Calculated properties

Formula	Space group	Case	experiment	Functional	Remark	Result
HfZrCl4F4	P2	-	-	DFT (LDA)	doubtful	mean electron mass 2.55 electron masses
In5SbSe2Te7	P3m1, #156	-	-	r²SCAN+rVV10	-	volume 30.2 Å³ per atom
AlBi2O6Ti	P4/mmm, #123	-	-	optB88-vdW	-	density of states within about 0.2 eV of the Fermi level 0.336 states/eV per atom
MoTe2	-	freestanding sheet, strained +3% along both in-plane axes	-	DFT (r2SCAN)	doubtful	density of states within about 0.2 eV of the Fermi level 0.169 states/eV per atom
YScO3	R-3c	-	-	DFT (PBE)	-	mean electron mass 0.67 electron masses
tetragonal BiFeO3	-	2 GPa	BiFeO3 (R3c): ordered moment 3.9 μB (for Fe, give or take 0.2, including the spin that spreads onto neighbouring oxygen, at 5 K, by inelastic neutron scattering, on a single crystal)	r²SCAN+rVV10	-	largest spin moment on one atom 3.924 μB
AgLi2Sn	Fm-3m, #225	-	-	PET-OMAD-S (machine-learned potential)	-	bulk modulus 46 GPa
Ga2Ge2Te5	Cm, #8	-	-	DFT (PBE)	-	density of states within about 0.2 eV of the Fermi level 0.305 states/eV per atom
Al2As3Ga	P3m1, #156	-	-	SevenNet-0 (machine-learned potential)	-	energy of formation -0.45 eV per atom
HfTiN	Cmmm	-2.4% uniaxial strain along [010]	-	DFT (PBEsol)	-	lattice constant a 6.994 Å; lattice constant b 7.293 Å; lattice constant c 3.139 Å; density 9.973 g/cm³; mean distance to the nearest neighbour 2.111 Å; shortest distance from Ti to its first shell of neighbours 2.100 Å
InAlP2	P-4m2	-3% uniaxial strain along [001]	-	DFT (PBE)	-	volume 23.2 Å³ per atom
AuPb2Sc	Fm-3m, #225	-	-	PET-MAD-S 1.6 (machine-learned potential)	-	lowest optical phonon at the zone centre (negative if imaginary) 35.43 cm⁻¹
As2CaCd2	P-3m1, #164	-	a = 4.391, c = 7.184 Å, density 5.74 g/cm³ (CaAl2Si2 type, X-ray density, X-ray diffraction)	DFT (PBE)	-	lattice constant a 4.454 Å; lattice constant c 7.238 Å; density 5.539 g/cm³; mean distance to the nearest neighbour 2.809 Å
Li4Mg	C2/m, #12	(001) plane strained biaxially by +1.5%	-	MEAM (force field)	-	volume 21.7 Å³ per atom
AlMgO4Sc	R3m, #160	(0001) plane strained biaxially by +1.5%	-	DFT (PBE)	-	strain normal to the (0001) plane -1.274 %
MgFeO2	P4/mmm	-	-	DFT (LDA)	-	density of states within about 0.2 eV of the Fermi level 0.483 states/eV per atom; mean Fermi velocity 3.678 10⁵ m/s; spin polarisation near the Fermi level -59.72 %; largest spin moment on one atom 2.349 μB
PtSe2	-	freestanding sheet	-	DFT (r2SCAN)	-	electron affinity 4.37 eV
C11b AlCr2	I4/mmm, #139	-	formation enthalpy -32.7 kJ/mol, or -0.113 eV/atom (C11)	SevenNet-l3i5 (machine-learned potential)	-	energy of formation -0.20 eV per atom
Al2GaNP2	Imm2, #44	-	-	PBE+D3(BJ)	-	theoretical smallest direct gap 0.829 eV
FeGeMn	P6_3/mmc, #194	(0001) plane strained biaxially by +1%	-	LAK	-	density of states within about 0.2 eV of the Fermi level 0.931 states/eV per atom; spin polarisation near the Fermi level -67.28 %; largest spin moment on one atom 3.384 μB
Ta2O5	Pmmn	+1% biaxial strain in the (001) plane, other dimensions held	-	DFT (PBE)	-	energy relative to the unstrained cell 4.236 meV/atom; mean in-plane stress, positive in tension 5.086 GPa
GeSi3	P3m1, #156	4 GPa	-	SevenNet-l3i5 (machine-learned potential)	-	volume 20.3 Å³ per atom
Ba2O6TiZr	Amm2, #38	(001) plane strained biaxially by +1%	-	DFT (PBE)	-	mean electron mass 0.76 electron masses
In3Lu	Pm-3m, #221	(001) plane strained biaxially by -2.4%	unstrained In3Lu (Pm-3m): volume 23.59 Å³/atom (diffraction)	CHGNet 0.3.0 (machine-learned potential)	-	volume 24.4 Å³ per atom
Ti2GeSi3	C2	-3% biaxial strain in the (001) plane	-	DFT (PBEsol)	-	lattice constant a 4.676 Å; lattice constant b 8.030 Å; lattice constant c 4.918 Å; density 5.163 g/cm³; mean distance to the nearest neighbour 2.542 Å; shortest distance from Ti to its first shell of neighbours 2.549 Å
CdMgTe2	R3m, #160	-	-	HSE06@PBE	-	theoretical band gap 1.95 eV
Mg4STe3	Cm, #8	-	-	PET-OMat-S+D3(BJ) (machine-learned potential)	-	lowest optical phonon at the zone centre (negative if imaginary) 34.51 cm⁻¹
MgO4Zn3	I-42m, #121	(001) plane strained biaxially by -0.75%	-	DFT (PBE)	without LO-TO splitting	top optical phonon 525 cm⁻¹
TiSn2Si3O12	P2	+2% biaxial strain in the (100) plane	-	DFT (PBEsol)	-	theoretical smallest direct gap 3.453 eV
Ni5Pd3Si8	Pm, #6	(010) plane strained biaxially by -1.5%	-	DFT (PBE)	-	volume 13.2 Å³ per atom
In2SSi	R3m, #160	-	-	r²SCAN+SOC	-	density of states within about 0.2 eV of the Fermi level 0.139 states/eV per atom
Ba2O6PbSn	P4/mmm, #123	(001) plane strained biaxially by -0.75%	-	DFT (PBEsol)	-	lattice constant a 5.914 Å; lattice constant c 4.231 Å; density 7.816 g/cm³; mean distance to the nearest neighbour 2.247 Å; shortest distance from Sn to its first shell of neighbours 2.041 Å; longest distance from Sn to its first shell of neighbours 2.115 Å